Computed values

[DFT-PBEsol] Ba2HfMnO6 (space group #123), on the lattice of Ba2TiMnO6 (remark: doubtful): average DOS within approximately ±0.2 eV of the Fermi level = 0.192 states/eV per atom, spin polarisation of the electronic states near the Fermi level = 99.28 %
[DFT-PBE] La2PtAlSn2 (space group Imm2): ΔHf = -0.8 eV atom⁻¹
[DFT (LDA)] ZrHfO4 (space group #4): volume per atom = 11 A^3/atom
[DFT-PBE] NiZnInAs (space group #156): ρ_calc = 7.184 g cm⁻³, mean nearest-neighbour distance = 2.493 Å, unit cell dimension a = 4.056 Å, c lattice constant = 5.092 Å, ⟨d⟩ from the As site to its 9 NNs = 2.804 Å
[DFT-r2SCAN] Zr2TiGeO8 (space group #8), -2.4% biaxial strain in the (010) plane: maximum distance from Zr to its first-shell neighbors = 2.199 Å, strain perpendicular to the (010) plane = 2.004 %
[AM05] Cu3Au-type TiPt3, -2.4% biaxial strain in the (001) plane: frequency of the lowest Γ-point optical mode (negative values denote imaginary frequencies) = 101.6 cm^-1
[DFT-PBEsol] MgSnAs2 (space group #156): volume per atom = 28 A^3/atom
[rigid-ion Morse (force field)] Sr2ZrTiO6 (space group #87), -0.75% biaxial strain in the (100) plane: volume per atom = 13 A^3/atom
[DFT-PBEsol] NaLaTi2O6 (space group #121), -2.4% biaxial strain in the (001) plane: strain perpendicular to the (001) plane = 1.811 %
[DFT (LDA)] MoRu2Ir2Al4 (space group #156), -1.5% uniaxial strain along [0001]: calculated E_gap = 0.0 eV
[RPBE] InGa5Te5Se, 2D sheet, +2.25% biaxial strain in its plane: calculated minimum vertical band gap = 1.291 eV
[PBE+D3] Ga4PAs3 (space group #6): calculated minimum vertical band gap = 0.890 eV; vs lab value: Ga4PAs3 (alloy, F-43m): band gap 1.72 eV (film, photoluminescence)
[r²SCAN+SOC] InAlNSb (space group #156), -2% uniaxial strain along [0001]: calculated E_gap = 0.0 eV
[DFT-PBE] Cr3ReSi4 (space group R3) (remark: doubtful): largest on-site spin moment = 0.885 μB
[PW91] CeMg (space group #221), +0.8% uniaxial strain along [001] (remark: without LO-TO splitting): highest-frequency Γ mode without LO–TO splitting = 215 cm^-1
[DFT-PBEsol] Ti3SiO8 (space group #12), +1% biaxial strain in the (001) plane: unit cell dimension a = 9.026 Å, cell length b = 5.840 Å, c lattice constant = 4.455 Å, ρ_calc = 4.238 g cm⁻³, mean nearest-neighbour distance = 1.857 Å, shortest O–neighbor distance in the first coordination shell = 1.797 Å
[PBE+U] CsCuCoF5 (space group #15): volume per atom = 17 A^3/atom
[DFT-PBE] Ta2TiVGe4 (space group #10): calculated E_gap = 0.0 eV
[AM05] VS2 (space group #58): magnetization M = 0.3 μB/atom
[MACE-MPA-0 (machine-learned potential)] CoAl5 (space group #123) (remark: without LO-TO splitting): highest-frequency Γ mode without LO–TO splitting = 282 cm^-1
[PET-OMat-S (machine-learned potential)] RuNiCu2 (space group #123): frequency of the lowest Γ-point optical mode (negative values denote imaginary frequencies) = 164.4 cm^-1
[vdW-DF-cx] SnVGe2 (space group #115): average DOS within approximately ±0.2 eV of the Fermi level = 0.715 states/eV per atom, spin polarisation of the electronic states near the Fermi level = 88.44 %, largest on-site spin moment = 1.215 μB
[DFT-PBEsol] TaMoC2 (space group R-3m), +2.4% biaxial strain in the (10-10) plane: DOS at the Fermi level = 0.444 states/eV per atom, average Fermi velocity = 6.105 10⁵ m/s, strain energy Es = 24.22 meV/atom, mean in-plane normal stress in the tension-positive convention = 14.64 GPa
[DFT-PBE] NbSe2, 2D sheet, +1% biaxial strain in its plane: WF = 5.6 eV
[vdW-DF-cx] WMo3S8 (space group #44): direction-averaged hole mass mh (harmonic mean) = 0.671 m_e
[DFT-PBE] CoMnAs2 (space group Pmn21), at 4 GPa: maximum distance from Co to its first-shell neighbors = 2.887 Å, ΔV/V = -2.840 %
[DFT-HSE06] Rb2ScAgBr6 (space group P4/mmm), P4/mmm order with 67% unlike pairs: calculated E_gap = 3.2 eV
[SCAN] thortveitite-type Cd2As2O7, +0.75% biaxial strain in the (001) plane: calculated minimum vertical band gap = 2.292 eV
[DFT-PBEsol] HfVTi2O8 (space group #65), -1.6% uniaxial strain along [100]: maximum distance from O to its first-shell neighbors = 2.057 Å, strain averaged over the two transverse directions = 0.256 %
[rev-vdW-DF2] HfTiS4 (space group #164), +2% biaxial strain in the (0001) plane: volume per atom = 21 A^3/atom
[vdW-DF2] MnFePt3Ni3 (space group P-4m2), on the lattice of MnFeCo3Ni3: average DOS within approximately ±0.2 eV of the Fermi level = 0.750 states/eV per atom, spin polarisation of the electronic states near the Fermi level = -21.90 %, largest on-site spin moment = 3.249 μB
[DFT-r2SCAN] rock salt BaTe: volume per atom = 44 A^3/atom; vs lab value: volume 42.62 Å³/atom (diffraction)